Computed values

As measured, unstrained BeS (F-43m) has a band gap of 5.5 eV. Calculations on BeS [P-3m1] (on the lattice of BeSe) with HSE06+D3 yield a calculated band gap of 4.7 eV. Calculations on Pb3Bi2S6 [R-3m, #166] (lattice fixed to that of Pb3Bi2Se6) with DD-r2SCANH+SOC yield a calculated band gap of 0.7 eV. With DFT (r2SCAN), we obtain for LiZrRhSi [F-43m, #216] an average electron effective mass of 0.45 m_0. With mBEEF, we obtain for Zn3Si [Pmm2, #25] a density of electronic states g(E) within roughly 0.2 eV on either side of the Fermi level of 0.282 states/eV per atom and an average v_F of 12.43 10⁵ m/s. With DFT (r2SCAN), we obtain for Cd2HgBe2S5 [R3m, #160] a lowest optical phonon frequency at Γ (imaginary shown as negative) of 22.41 cm⁻¹. With DFT (r2SCAN), we obtain for Ga2SiTe [I-42d, #122] (+2% [001] uniaxial strain, lateral dimensions fixed) a lowest optical phonon frequency at Γ (imaginary shown as negative) of 66.49 cm⁻¹. Calculations on KRbAl2S4 [Pm, #6] with hybrid DFT (HSE06) yield a ΔH_f of -1.4 eV atom⁻¹. Calculations on Ti2PtN [R-3m, #166] (lattice fixed to that of Ti2RhN) with PET-OMat-S (machine-learned potential) yield a lowest optical phonon frequency at Γ (imaginary shown as negative) of 99.79 cm⁻¹. With DFT (PBEsol), we obtain for InAlBAs3 [Pmn21, #31] (remark: doubtful: the gap is so narrow that the bands may be inverted) an average electron effective mass of 0.36 m_0. With r2SCAN+rVV10, we obtain for Sn2STeSe2 [Cm, #8] (remark: doubtful) a harmonic mean of the directional hole effective masses of 0.582 m_0. With hybrid DFT (HSE06), we obtain for In2GaAlP3Sb [Cm] a ΔH_f of -0.4 eV atom⁻¹. As measured, CdTe (P63mc) has a band gap of 1.47 eV (film, UV-Vis absorption). Calculations on wurtzite cadmium(II) telluride with PBEsol+D3(BJ) yield a calculated band gap of 0.8 eV. With DFT (PBEsol), we obtain for MgZn2WN4 [I-42m, #121] a V/N of 12 Å^3/atom. Calculations on V2MoCr [F-43m, #216] (+3% biaxial strain parallel to (001)) with hybrid DFT (HSE06) (remark: without LO-TO splitting) yield a top zone-centre optical mode of 310 cm⁻¹. Calculations on CsAcSeTe [R3m, #160] (-2.4% [0001] uniaxial strain, lateral dimensions fixed) with DFT (PBEsol) (remark: without LO-TO splitting) yield a top zone-centre optical mode of 130 cm⁻¹. Calculations on Ca6ZrS8 [Fm-3m, #225] with PET-OMat-S (machine-learned potential) yield a polycrystalline longitudinal elastic wave velocity v_l of 5.965 km s⁻¹, a polycrystalline transverse sound velocity of 3.526 km s⁻¹ and a Θ_D (elastic) of 401.0 K. Calculations on Ba2MgF6 [P-3m1, #164] with DFT (PBEsol) yield an average electron effective mass of 0.83 m_0. With GW (G₀W₀@r2SCAN), we obtain for KRb2Nb3O9 [P3m1] a calculated band gap of 4.0 eV. Calculations on YScAu4 [C2/m, #12] with DFT (PBEsol) yield a density of electronic states g(E) within roughly 0.2 eV on either side of the Fermi level of 0.360 states/eV per atom, a Hill-averaged shear modulus G_H of 49.55 GPa, a VRH Young's modulus of 131.4 GPa, a Poisson's ratio ν_H in the Hill approximation of 0.325, a polycrystalline longitudinal elastic wave velocity v_l of 3.780 km s⁻¹ and a polycrystalline transverse sound velocity of 1.923 km s⁻¹. In experiments on unstrained Sr3V2O8 (R-3m), the band gap is 3.45 eV (powder, 295 K, UV-visible diffuse reflectance). With hybrid DFT (HSE06), we obtain for palmierite-type strontium orthovanadate (-3.6% biaxial strain parallel to (0001)) a calculated band gap of 5.3 eV. Calculations on NaSe (disodium diselenide) [R3m, #160] (lattice fixed to that of NaS) with hybrid DFT (HSE06) yield a ⟨d_NN⟩ of 2.629 Å and an average first-shell bond length around the Se site of 2.420 Å. Calculations on SrMg2PAs [P3m1, #156] with hybrid DFT (HSE06) (remark: without LO-TO splitting) yield a top zone-centre optical mode of 301 cm⁻¹. With DFT (PBEsol), we obtain for Y2Si2S7 [C2/m, #12] an incompressibility of 51 GPa. Measurements on unstrained AlAs (zinc blende, F-43m) find a band gap of 2.2 eV (300 K). With hybrid DFT (HSE06), we obtain for AlAs (aluminium arsenide) (uniaxial strain ∥ [110]: +3%) a calculated band gap of 1.9 eV.